DFT results

According to r2SCAN, the PdTeSe(010) surface (space group No. 11) (5.9 Å thick film) has a mean distance to the nearest neighbour of 2.520 Å, a distance between the film's outermost nuclei of 3.782 Å and a shortest distance between two atoms of 2.431 Å. According to r2SCAN, the (100) surface of SrTiNiAs2 (space group I-4m2) (3.9 Å film) has a surface energy of 1.03 J/m2. According to rev-vdW-DF2, SnGeS<sub>3</sub> (space group No. 14) has a volume of 24.3 Å³/atom. Experimentally, it has a volume of 24.47 Å³/atom (diffraction). At the r²SCAN+rVV10 level, the neutral point defect Se<sub>Te</sub> (next to 3 W) in WMoSe<sub>2</sub>Te<sub>2</sub> (space group No. 25) (24-atom cell, μ<sub>i</sub> = μ<sub>i</sub>(pure element)) shows a formation energy of -0.74 eV. According to DD-r²SCANH, TaVO<sub>5</sub> (space group No. 62) has a calculated widest gap near the Fermi level of 4.137 eV and a calculated gap between filled and empty levels of 4.137 eV. According to PBEsol, the point defect W<sub>Ta</sub> (site 2 of 3) in Ta<sub>6</sub>NbN<sub>7</sub> (space group No. 6) (1 of 12 replaced) has a substitution energy of 1.71 eV. At the mBEEF level, the HfIrSn(110) surface (space group No. 216) (6.7 Å thick film) (remark: doubtful: it includes the strain energy of another functional's geometry) shows a surface energy of 1.75 J/m2. At the GAM level, the neutral point defect Vac<sub>Ga</sub> (next to 1 As and 3 Sb) in In<sub>5</sub>Ga<sub>2</sub>AsSb<sub>6</sub> (space group No. 8) (42-atom cell, μ<sub>i</sub> = μ<sub>i</sub>(pure element)) (remark: doubtful: it includes the strain energy of another functional's geometry) shows a formation energy of 2.10 eV. According to TPSS, Ag2Al6As3PTe4 (space group Fmm2) (remark: doubtful: it includes the strain energy of another functional's geometry) has an energy of mixing from AgAl3As2Te2 and AgAl3P2Te2 in the P-4m2 structure of 0.881 meV/atom. According to PET-OMat-S (machine-learned potential), Mn<sub>3</sub>Fe<sub>5</sub> (space group No. 166) (remark: not the ground state; without LO-TO splitting) has a highest zone-center phonon of 241 cm-1. At the r2SCAN level, Y<sub>4</sub>Ga<sub>2</sub>SnGe<sub>3</sub> (space group No. 8) shows a density of 6.125 g/cm³, a mean distance to the nearest neighbour of 2.796 Å, a lattice constant a of 7.546 Å, a lattice constant b of 8.674 Å, a lattice constant c of 7.556 Å and a β of the conventional cell of 114.2 °. According to PBEsol, the point defect In<sub>B</sub> in SrB<sub>2</sub>PtO<sub>6</sub> (space group No. 148) (1 of 8 replaced) has a substitution energy of 4.09 eV. At the GAM level, a neutral Te interstitial (Te_i) in orthorhombic Mo3ReS6Te2 (space group No. 25) (supercell size: 24 atoms) shows a density of states within about 0.4 eV of the Fermi level of 0.228 states/eV per atom. At the r2SCAN level, the point defect Ga<sub>B</sub> in YRh<sub>2</sub>NiB (space group No. 10) (1 of 6 replaced) shows a substitution energy of 1.88 eV. At the r2SCAN level, the CaYPt<sub>4</sub>In<sub>2</sub>(11-20) surface (space group No. 187) (9.1 Å thick film) shows a work function of 3.91 eV. At the LDA level, Ti<sub>2</sub>ZnN (space group No. 63) shows a volume of 12.0 Å³/atom.